DFT results

* InPO4 (indium orthophosphate) [I-4, No. 82]: r²SCAN total energy with respect to the I41/amd structure 83.25 meV/atom
* TaTiW [Imma, No. 74]: PET-OMat-S (machine-learned potential) Voigt–Reuss–Hill shear modulus 57.14 GPa, Young's modulus E in the Hill approximation 156.8 GPa, ν_VRH 0.372, polycrystalline longitudinal sound velocity 4.582 km/s, speed of sound (shear waves, polycrystal) 2.071 km/s, θ_D from the mean sound velocity 269.6 K
* AgPt3 [Pmmm, No. 47]: r2SCAN-L V/N 16.1 Å³/atom; vs lab value: AgPt3 (Pm-3m): volume 14.83 Å³/atom (diffraction)
* CoSnSi [F-43m]: r²SCAN D(E) averaged from about 0.2 eV below to about 0.2 eV above E_F 0.418 states/eV per atom, Fermi velocity averaged over the Fermi surface 6.921 10⁵ m/s, Drude ħω_p (rms average over x, y and z) 5.806 eV, bulk resistivity × MFP, directional mean 10.56 10⁻¹⁶ Ω m²
* Zn2SiO4 (zinc orthosilicate) [Pbam, No. 55]: HSE06 theoretical bandgap energy 4.31 eV; vs lab value: Zn2SiO4 (willemite, R-3): band gap 5.4 eV
* Ca4Co [Pm-3m, No. 221]: PET-OMat-S (machine-learned potential) V/N 33.9 Å³/atom
* W6MoSn [Pm-3]: PBEsol formation energy from the elements 0.26 eV/atom
* RbCd2BO3BrCl [R3, No. 146]: HSE06 harmonic mean of the directional hole effective masses 2.136 m₀, ΔE_mix vs. R32 RbCd2BO3Br2 and R32 RbCd2BO3Cl2 -0.190 meV/atom
* RbCl [R3m]: BLYP V/N 39.7 Å³/atom; vs lab value: RbCl (Fm-3m): volume 35.60 Å³/atom (diffraction)
* Ti2SnC (titanium tin carbide) [R3m, No. 160], using the Ti2GaC cell parameters: HSE06 (remark: without LO-TO splitting) highest Γ-point phonon frequency 690 1/cm
* Mg3Y6Cu2Ni [Cmmm, No. 65]: r²SCAN V/N 24.1 Å³/atom
* TiNiCo5 [P4/mmm]: AM05 theoretical bandgap energy 0.00 eV
* Ti4GaSn [P-6m2, No. 187], under biaxial strain of -4.5% in the (11-20) plane: r²SCAN (remark: without LO-TO splitting) highest Γ-point phonon frequency 366 1/cm
* Ba2ZnIn3 [Cm]: HISS+SOC theoretical bandgap energy 0.00 eV
* Zn4OTe3 [P-43m], +3% biaxial strain in the (001) plane, other dimensions held: AM05 theoretical bandgap energy 0.00 eV
* YTlSe2 [P63/mmc, No. 194], under biaxial strain of -2% in the (0001) plane: r²SCAN lattice constant a 4.076 Å, c-axis length 15.77 Å, density 6.603 g/cc, mean nearest-neighbour distance 2.970 Å, minimum first-shell coordination distance d_min of Y 2.858 Å, maximum first-shell Y–neighbour separation r_max 2.858 Å; vs lab value: unstrained YTlSe2 (monoclinic): density 6.34 g/cm³ (X-ray)
* Sr4ZnCdP2As2 [Pm, No. 6]: r2SCAN+D3(BJ) formation energy from the elements -1.05 eV/atom
* Hf3MoC4 [Pm-3m, No. 221]: PET-OMAD-S (machine-learned potential) K_0 247 GPa
* ZrSi3CGe3 [Amm2]: PBEsol (remark: without LO-TO splitting) highest Γ-point phonon frequency 766 1/cm
* ZnSiN2 [P3m1], +1.5% uniaxial strain along [11-20], other dimensions held: DD-PBE0 theoretical bandgap energy 1.98 eV
* SrMg2H6 [P-31m, No. 162], under biaxial strain of -0.75% in the (11-20) plane: HSE06 theoretical bandgap energy 3.99 eV
* SrAsH [R3m, No. 160]: WC average electron effective mass 0.35 m₀
* Li3SbSe4 [P-43m, No. 215]: DD-RSH-CAM theoretical bandgap energy 3.98 eV
* Cd3HgZn2Te6 [P3m1, No. 156]: r²SCAN V/N 33.0 Å³/atom
* Cd3Zn2Te5 [I-4m2]: PET-MAD-S 1.6 (machine-learned potential) elastic stiffness constant C44 22.80 GPa, ν_VRH 0.319, polycrystalline longitudinal sound velocity 3.360 km/s, speed of sound (shear waves, polycrystal) 1.733 km/s, θ_D from the mean sound velocity 181.2 K
* Ba4InGa5Si2 [Imm2]: optB88-vdW V/N 29.5 Å³/atom
* rutile ruthenia: PBEsol V/N 10.3 Å³/atom; vs lab value: volume 10.46 Å³/atom (diffraction)
* Pb2CdSnTe4 [R3m]: SevenNet-l3i5 (machine-learned potential) (remark: without LO-TO splitting) highest Γ-point phonon frequency 120 1/cm
* CdScSbTe [R3m, No. 160]: HSE06 average electron effective mass 0.50 m₀
* HfSHBr [R3m, No. 160]: rVV10 V/N 18.1 Å³/atom
* Sn3Si7 [I-4m2, No. 119], uniaxial strain ε = -1.5% along [110]: HSE06 V/N 23.8 Å³/atom
* Ta3WCo2 [Fmm2, No. 42]: EAM (force field) (remark: without LO-TO splitting) highest Γ-point phonon frequency 316 1/cm